compound  symmetry  system  method  result  experimental value
spinel Fe2GeO4  -  structure optimized with r2SCAN+U  HSE06  theoretical Eg^dir 2.15 eV  optical gap 2.3 eV (spinel, single crystal, approximate, optical absorption edge)
orthorhombic perovskite NaOsO3  -  -  r2SCAN  polycrystalline shear modulus G 99.1 GPa; Young's modulus of a randomly oriented polycrystal 248 GPa; Poisson coefficient ν in the isotropic approximation 0.253; C11 299 GPa; C12 75.1 GPa; C13 150 GPa  -
pyrite-type OsSe2  -  -  LAK  average volume per atom 18.4 Å^3/atom  volume 17.52 Å³/atom (diffraction)
Sr-åkermanite (Sr2MgSi2O7)  P-421m, No. 113  -  PBEsol  E_f -3.05 eV/atom  formation enthalpy -921.74 kcal/mol (298 K)